Calculated properties

PET-OMat-S (machine-learned potential) gives ordered In0.5Ga0.5Bi (I-42d) an average volume per atom of 37.0 Å^3/atom. PBEsol gives A15 Zr3Sn an average volume per atom of 21.6 Å^3/atom. As measured, Zr3Sn (Pm-3n) has a volume of 22.31 Å³/atom (diffraction).